DFT results

At the HSE06@PBE level, the PbFCl-type barium hydride chloride (100) surface (slab thickness = 10.9 Å) shows an ionization energy of 5.35 eV.
At the PBE+D3(BJ) level, the ordered Cs0.5K0.5Br (11-20) surface [R-3m] (slab thickness = 9.9 Å) (remark: doubtful: it includes the strain energy of another functional's geometry) shows a surface energy of 0.27 J/m^2.
According to PBEsol, the Ba2Mn2OSe2F2 (100) surface [I4/mmm] (slab thickness = 6.4 Å) has an avg. NN distance r_NN of 2.363 Å, a film thickness (nucleus to nucleus) of 4.460 Å and a closest atom–atom distance of 1.916 Å.
At the PBE level, the AlBNP (11-20) surface [P3m1] (slab thickness = 9.5 Å) shows a surface energy of 1.22 J/m^2.
At the r2SCAN level, an O substitutional on N (O_N) (site 6 of 6) in Hf2ZrTa3N6 [P3m1] (1 in every 24 substituted) shows a substitutional energy of -0.85 eV.
At the PBE level, the hexagonal close-packed lutecium (10-10) surface (slab thickness = 9.1 Å) shows a surface energy of 1.08 J/m^2.
At the PBEsol level, a (001) thin film of MgCuAl2 (about 11 Å thick, with indium in place of the outermost aluminum) shows an avg. NN distance r_NN of 2.578 Å, a separation of the outermost nuclei along the surface normal of 10.43 Å and a nearest-neighbor distance between a substituted site and the rest of the film of 2.724 Å.
According to r2SCAN, Ge substituting for Ga (site 2 of 3) in Y2CuGa8 [Cmmm] (1 in 24) has a density of electronic states g(E) within roughly 0.4 eV on either side of the Fermi level of 0.333 states/eV per atom.
According to PBE, the layered hexagonal aluminium nitride (11-20) surface [P6_3/mmc] (slab thickness = 8.3 Å) has a calculated band gap E_g of 1.98 eV. Measurements on bulk AlN (phase not stated) find a band gap of 6.2 eV (extrapolated to 0 K, Varshni fit).
According to PET-MAD-S 1.6 (machine-learned potential), Na2Au [I4/mcm] has an average volume per atom of 24.8 Å^3/atom. As measured, Na2Au (I4/mcm) has a volume of 25.31 Å³/atom (diffraction).
According to PBEsol+D3, Hg2AlIn3Te8 [C2] has a directionally averaged hole effective mass (harmonic mean) of 0.143 m_0 and an energy relative to the composition-weighted average of HgAl2Te4 and HgIn2Te4 in their I-4 forms of 4.836 meV/atom.
According to PBEsol, a neutral Sn-site vacancy (V_Sn) in HfSnTe4 [I-4] (30-atom supercell at -1.2% (001) epitaxial strain) has a calculated largest gap near E_F of 0.276 eV and a calculated HOMO-LUMO gap of 0.276 eV.
According to MACE-MPA-0+D3(BJ) (machine-learned potential), the (110) surface of Cd3SSe2 [Cmc21] (12.7 Å film) has a surface energy of 0.43 J/m^2.
According to PBE, the (100) surface of Nb2CTe [Imm2] (8.0 Å film) has a surface energy of 0.95 J/m^2.
According to rev-vdW-DF2, the ordered InAs0.5Sb0.5 (100) surface [Pmn2_1] (slab thickness = 9.1 Å) has an ionization energy of 4.88 eV.
According to RPBE, a Mg substitutional on La (Mg_La) in AuLaO2 [P6_3/mmc] (1 in every 8 substituted) (remark: doubtful: it includes the strain energy of another functional's geometry) has a substitutional energy of 4.97 eV.
According to r2SCAN+rVV10, Cl substituting for O (site 4 of 8) in HfGe2TiO8 [Pmm2] (6.25% Cl) has a calculated largest gap near E_F of 1.844 eV and a calculated HOMO-LUMO gap of 0.000 eV.
According to PET-MAD-S 1.6 (machine-learned potential), ordered Cs0.25Rb0.75F [Pm-3m] has an incompressibility of 28 GPa.
At the rev-vdW-DF2 level, a two-dimensional (2D) nanosheet of ZrSSe [P3m1] (2L) (remark: doubtful) shows an EA of 5.37 eV.
At the PET-OMAD-S (machine-learned potential) level, a neutral Mo-on-Ti antisite (Mo_Ti) in ordered TiW0.5Mo0.5Al6 [I4/mmm] (32-atom supercell, referenced to the pure elements) shows an E_form of 0.44 eV.
At the PBE level, a Ge substitutional on P (Ge_P) (site 1 of 2) in ordered AlP0.5As0.5 [R3m] (1 in every 8 substituted) (remark: doubtful: the moment doesn't fit the electron count, so bands are partly filled on this k-mesh) shows a net μ_spin per cell of 0.548 μ_B and a largest local magnetic moment (spin contribution) of 0.058 μ_B.
At the PBEsol level, a Sc substitutional on Mo (Sc_Mo) in BaMoO3 [Cmmm] (doped with 25% scandium, biaxially strained by +2% in the ordered crystal's own (110) plane) shows a density of electronic states g(E) within roughly 0.4 eV on either side of the Fermi level of 0.277 states/eV per atom.
According to LDA, Zr3GeSi2N8 [Pm] (remark: doubtful) has a directionally averaged hole effective mass (harmonic mean) of 1.601 m_0.
According to r2SCAN, a sheet of Ta2PdS6 [C2/m] (2 layers) has a workfunction of 5.57 eV.